At the r2SCAN meta-GGA level, YAP (YAlO3) (+1.2% [100] uniaxial strain) shows an a of 5.390 Å, a unit cell dimension b of 7.352 Å, a lattice constant c of 5.166 Å, a ρ of 5.317 g/cc, an average distance from each atom to its closest neighbor of 1.973 Å and a minimum first-shell distance around Y of 2.255 Å. Measurements on YAlO3 (Pnma) find a = 5.33, b = 7.37, c = 5.18 Å (on the paper's own axes). Measurements on YAlO3 (orthorhombic, Pnma) find a density of 5.35 g/cm³ (single crystal, undoped).
According to DFT-LDA, Na2Ag2Br3I in P4/mmm has an enthalpy of formation of -1.06 eV per atom.
According to DFT (PBEsol), Na2In4ICl5 in C2/m has an enthalpy of formation of -1.06 eV per atom.
At the DFT-LDA level, Ga2BAs2Sb in Imm2 shows an enthalpy of formation of -0.08 eV per atom.
According to PET-OMat-S (machine-learned potential), Hf4GeC2S in P-6m2 has a lowest zone-center optical phonon frequency (negative if imaginary) of 65.52 cm^-1.
According to GFN1-xTB (tight binding), Pb4CdSe5 in I4/m has a highest Γ-point phonon frequency of the simulation cell of 171.2 cm^-1.
At the r2SCAN meta-GGA level, InGaPSb in P3m1 (-3% biaxial strain in the (0001) plane) shows an a of 4.098 Å, a lattice constant c of 7.200 Å, a ρ of 5.349 g/cc, an average distance from each atom to its closest neighbor of 2.530 Å, a minimum first-shell distance around In of 2.542 Å and a distance from In to its farthest first-shell neighbor of 2.710 Å.
According to HSEsol, Cs2SrMnI5Br in I4mm (remark: doubtful: the cell and its end members may not have kept one structure) has a mixing energy relative to Cs2SrMnBr6 and Cs2SrMnI6 in the Fm-3m structure of 2.343 meV per atom.